{"compound": "Mg2Zr2AgPdIn2", "space_group": "P-4m2, No. 115", "method": "r2SCAN", "formation enthalpy [eV atom⁻¹]": -0.33}
{"compound": "SnF4", "space_group": "C2/c", "system": "at 3 GPa", "method": "PET-OMat-S+D3(BJ) (machine-learned potential)", "minimum optical phonon frequency ω_min at the Γ point (imaginary modes negative) [cm⁻¹]": 115.2}
{"compound": "SbO2", "space_group": "I41/amd", "system": "on the lattice of BiO2", "method": "HSE06", "calculated energy band gap [eV]": 0.00, "experimental value": "unstrained SbO2 (phase not stated): optical gap 2.95 eV (UV spectroscopy)"}
{"compound": "Te2BiAsCl2", "space_group": "Cm", "method": "PET-MAD-S 1.6+D3(BJ) (machine-learned potential)", "bulk modulus [GPa]": 21}
{"compound": "GdF3", "space_group": "P63/mmc", "method": "mBEEF", "net magnetization [Bohr magnetons per atom]": 1.75, "experimental value": "GdF3 (Pnma): saturation moment per atom 1.75 μB (powder, 2 K, VSM magnetometry)"}
{"compound": "PbGeSi4N8", "space_group": "I-4, No. 82", "system": "+4.5% shear strain between [100] and [001]", "method": "GFN1-xTB (tight binding)", "strain energy [meV/atom]": 6.806, "shearing stress [GPa]": 4.150}
{"compound": "Mg3Ga2O6", "space_group": "R3m, No. 160", "method": "HSE06", "bulk modulus [GPa]": 161}
{"compound": "SnReMoS6", "space_group": "P3m1, No. 156", "method": "TPSS", "D(E) averaged from about 0.2 eV below to about 0.2 eV above EF [states/eV per atom]": 0.441, "spin polarization ratio near the Fermi energy [%]": 51.56, "largest on-site spin moment [μ_B]": 0.685}
{"compound": "KTlGe2H6", "space_group": "Pm, No. 6", "method": "HSE06", "Debye temperature ΘD from the average sound velocity [K]": 132.2}
{"compound": "TaPd2Ni", "space_group": "I4/mmm, No. 139", "method": "PET-OMat-S (machine-learned potential)", "polycrystalline shear modulus in the Voigt-Reuss-Hill approximation [GPa]": 83.92, "aggregate Young's modulus Y (VRH) [GPa]": 223.0, "C11 [GPa]": 279.9, "C12 [GPa]": 203.2, "C13 [GPa]": 164.7, "C33 [GPa]": 328.0}
{"compound": "hcp cobalt metal", "space_group": "P6_3/mmc, No. 194", "method": "TM", "D(E) averaged from about 0.2 eV below to about 0.2 eV above EF [states/eV per atom]": 0.838, "spin polarization ratio near the Fermi energy [%]": -65.84, "largest on-site spin moment [μ_B]": 1.629, "experimental value": "ordered moment 1.71 μB (powder, for Co)"}
{"compound": "SmIr3B", "space_group": "Pm-3m, No. 221", "system": "-1.5% biaxial strain in the (001) plane", "method": "TM", "D(E) averaged from about 0.2 eV below to about 0.2 eV above EF [states/eV per atom]": 1.508, "spin polarization ratio near the Fermi energy [%]": 66.64, "largest on-site spin moment [μ_B]": 5.074}
{"compound": "PtAg7", "space_group": "Fm-3m", "method": "MACE-MPA-0 (machine-learned potential)", "minimum optical phonon frequency ω_min at the Γ point (imaginary modes negative) [cm⁻¹]": 66.76}
{"compound": "Cd2STe", "space_group": "Pmc21", "method": "PBEsol", "Debye temperature ΘD from the average sound velocity [K]": 179.0}
{"compound": "Pb3CdSeTe3", "space_group": "Cm, No. 8", "system": "at 4 GPa", "method": "HSE06", "calculated energy band gap [eV]": 0.67}
{"compound": "cubic BaTiO3", "space_group": "Pm-3m", "system": "-0.8% biaxial strain in the (001) plane", "method": "rigid-ion Morse (force field)", "cell volume per atom [Å3/atom]": 12.7, "experimental value": "unstrained BaTiO3 (Pm-3m): volume 12.86 Å³/atom (diffraction)"}
{"compound": "VClBr3", "space_group": "Pmn2_1, No. 31", "system": "at 1.5 GPa", "method": "HSE06+D3(BJ)", "largest on-site spin moment [μ_B]": 1.052}
{"compound": "Mn7NiN2", "space_group": "P4/mmm, No. 123", "method": "PBEsol", "remark": "doubtful", "volumetric mass density [g/cm^3]": 7.607, "average distance from each atom to its closest neighbor [angstrom]": 2.002, "cell parameter a [angstrom]": 3.682, "unit-cell edge length c [angstrom]": 7.589, "average Ni-site bond length (12 nearest neighbors) [angstrom]": 2.698}
{"compound": "CsInS2", "space_group": "R-3m, No. 166", "system": "on the lattice of CsScS2", "method": "LAK", "electron effective mass m* [m_0]": 0.41}
{"compound": "Co8Pt", "space_group": "I4/mmm, No. 139", "method": "r2SCAN", "D(E) averaged from about 0.2 eV below to about 0.2 eV above EF [states/eV per atom]": 0.743, "spin polarization ratio near the Fermi energy [%]": -65.82, "polycrystalline shear modulus in the Voigt-Reuss-Hill approximation [GPa]": 101.7, "aggregate Young's modulus Y (VRH) [GPa]": 261.2, "C11 [GPa]": 364.7, "C12 [GPa]": 68.98}
{"compound": "CaSn4Se5", "space_group": "R-3m, No. 166", "system": "+2.4% shear strain between [0001] and [11-20]", "method": "HSE06", "calculated minimum direct band gap [eV]": 0.219, "strain energy [meV/atom]": 1.910, "shearing stress [GPa]": 1.093}
{"compound": "Y6AsBi3Sb2", "space_group": "C2, No. 5", "system": "+1.5% uniaxial strain along [100]", "method": "TASK", "D(E) averaged from about 0.4 eV below to about 0.4 eV above EF [states/eV per atom]": 0.074}
{"compound": "Rb3AsS4 (rubidium thioarsenate)", "space_group": "I-43m, No. 217", "method": "r2SCAN+D3(BJ)-ATM", "electron effective mass m* [m_0]": 0.84}
{"compound": "In4AsPSb2", "space_group": "I-4, No. 82", "system": "+2.25% shear strain between [001] and [110]", "method": "PBEsol", "strain energy [meV/atom]": 1.515, "shearing stress [GPa]": 0.719}
{"compound": "Hf2MoSiC4", "space_group": "P3m1, No. 156", "system": "P3m1 order with 20% unlike pairs", "method": "PBEsol+DMFT", "largest persistent d-electron local moment in the paramagnet [μ_B]": 0.169, "max. instantaneous d moment [μ_B]": 1.748, "mass enhancement m*/m": 1.070}
{"compound": "chalcopyrite AgInSe2", "space_group": "I-42d", "system": "-0.5% biaxial strain in the (110) plane", "method": "HSE06", "cell parameter a [angstrom]": 6.165, "unit-cell edge length c [angstrom]": 11.84, "volumetric mass density [g/cm^3]": 5.620, "average distance from each atom to its closest neighbor [angstrom]": 2.617, "minimum distance from Ag to its nearest neighbors [angstrom]": 2.668, "maximum first-shell Ag–neighbour separation r_max [angstrom]": 2.671, "experimental value": "unstrained AgInSe2 (chalcopyrite, I-42d): a = 6.102, c = 11.69 Å (298 K), density 5.81 g/cm³ (X-ray)"}
{"compound": "rhombohedral elemental sulfur", "system": "at 8 GPa", "method": "HSE06+D3", "calculated minimum direct band gap [eV]": 2.734}
{"compound": "Mn3Ir13", "space_group": "Amm2", "method": "PBEsol", "remark": "not the ground state", "D(E) averaged from about 0.4 eV below to about 0.4 eV above EF [states/eV per atom]": 0.972, "spin polarization ratio near the Fermi energy [%]": 8.53, "polycrystalline shear modulus in the Voigt-Reuss-Hill approximation [GPa]": 211.2, "aggregate Young's modulus Y (VRH) [GPa]": 516.8, "largest on-site spin moment [μ_B]": 2.432, "Poisson's ratio (Hill)": 0.223}
{"compound": "delta-Pd2Al3", "space_group": "P-3m1, No. 164", "system": "+3.38% shear strain between [0001] and [11-20]", "method": "LDA", "D(E) averaged from about 0.2 eV below to about 0.2 eV above EF [states/eV per atom]": 0.234}
{"compound": "C12H30I4N2", "space_group": "C2/m", "system": "at 3 GPa", "method": "r2SCAN", "remark": "without LO-TO splitting", "highest phonon wavenumber at q = 0 (without LO–TO splitting) [cm⁻¹]": 3191, "experimental value": "C12H30I4N2 (C2/m) at ambient pressure: highest zone-centre phonon 3011 cm⁻¹ (ATR infrared)"}
{"compound": "MgCrIn4Se8", "space_group": "R3m", "method": "PET-OMat-S (machine-learned potential)", "C44 [GPa]": 14.55, "Poisson's ratio (Hill)": 0.347, "speed of sound (longitudinal, polycrystalline) [km/s]": 3.693, "transverse sound velocity vt of the polycrystalline aggregate [km/s]": 1.787, "Debye temperature ΘD from the average sound velocity [K]": 200.7}
{"compound": "NiRhPdGa", "space_group": "F-43m, No. 216", "method": "OFR2", "D(E) averaged from about 0.2 eV below to about 0.2 eV above EF [states/eV per atom]": 0.995, "Fermi-surface average of vF [10⁵ m/s]": 1.908, "spin polarization ratio near the Fermi energy [%]": -73.17, "largest on-site spin moment [μ_B]": 0.676}